Simulation summary

HSE06 predicts that a (001) slab of Ni4Al intermetallic (I4/m, No. 87) (3.5-Å-thick slab) has a vacuum work function of 4.8 eV.
BLYP gives a (100) slab of Co1 P1 Te1 (P21/c, No. 14) (11.5-Å-thick slab) a vacuum work function of 4.3 eV.
vdW-DF-cx gives a (010) slab of pyrite palladium diselenide (15.0-Å-thick slab) a vacuum work function of 5.0 eV. In experiments on PdSe2 (puckered pentagonal layered, Pbca), the work function is 4.88 eV (film, 20 layers, Kelvin probe force microscopy).
HSE06 gives a two-dimensional structure of cobalt nickel telluride Co2NiTe6 (P-31m, No. 162) (thickness of 2 layers) (remark: doubtful) a vacuum work function of 5.1 eV.